Calculated properties

| Formula | Space group | Case | Method | Remark | Atomic volume [Å³ per atom] | expt. |
|---|---|---|---|---|---|---|
| monoclinic copper germanium sulfide | - | (001) biaxial strain, ε = -0.75% | HISS | - | 18 | - |
| beta-bismuth arsenate | - | - | PET-OMat-S (machine-learned potential) | - | 13 | volume = 12.58 Å³/atom (diffraction) |
| FePt2In | P4/mmm | - | PET-OMat-S (machine-learned potential) | not the ground state | 16 | - |
| BaHgAsH | P4/nmm | - | DFT-PBEsol | - | 22 | - |
| BaCO3 | R3m | +0.5% biaxial strain in the (0001) plane | hybrid DFT (HSE06) | - | 15 | unstrained BaCO3 (Pnma): volume = 15.23 Å³/atom (298 K, diffraction) |
| Cu5Ga | Cmmm | - | DFT (r2SCAN) | - | 12 | - |
| Cd2Mg2SSe3 | P3m1 | - | rMS-RPBEl | - | 28 | - |
| tetragonal RbBr2 | I4/mmm, #139 | - | hybrid DFT (HSE06) | - | 44 | - |
| WRuIr2 | Cmcm | - | DFT-PBEsol | - | 14 | - |
| orthorhombic PdAg5 | Cmmm, #65 | (100) biaxial strain, ε = +2.4% | PET-MAD-S 1.6 (machine-learned potential) | - | 17 | - |
| cubic Mg4ZnCd3Al4 | P-43m, #215 | - | DFT (r2SCAN) | - | 22 | - |
| tetragonal TiNbRu6 | P4/mmm, #123 | - | OFR2 | - | 14 | - |
| alpha-NaFeO2 | R-3m | - | DFT (r2SCAN) | not the ground state | 11 | NaFeO2 (Pna21): volume = 13.60 Å³/atom (diffraction) |
| orthorhombic Ti4Ta4SiGe3 | Amm2, #38 | (100) biaxial strain, ε = -1.2% | DFT-PBEsol | - | 16 | - |
| trigonal KPS2 | P-3m1, #164 | - | DFT-PBEsol | - | 21 | - |
| monoclinic ZrSe2S6 | C2/m, #12 | - | HSE06+D3(BJ) | - | 21 | - |
| rhombohedral Y3Si2 | R-3m, #166 | - | optB88-vdW | - | 28 | - |
| trigonal Cr2MoVN4 | P3m1, #156 | (0001) biaxial strain, ε = +2.4% | TM | - | 9 | - |
| tetragonal Ba4LiZn | P4/mmm, #123 | - | vdW-DF-cx | - | 43 | - |
| Li2NaInCl6 | R3 | - | DFT (r2SCAN) | - | 22 | - |
| triclinic Ag2InGaSeTe3 | P1, #1 | - | HSEsol | - | 30 | - |
| trigonal ZrWSe3Te | P3m1, #156 | at 4 GPa | optB88-vdW | - | 23 | - |
| tetragonal Hg2GeTe4 | I-42m, #121 | - | r²SCAN+D3(BJ)-ATM | - | 34 | - |
| tetragonal MgB2Se4 | I4/m, #87 | - | PET-OMat-S+D3(BJ) (machine-learned potential) | - | 19 | - |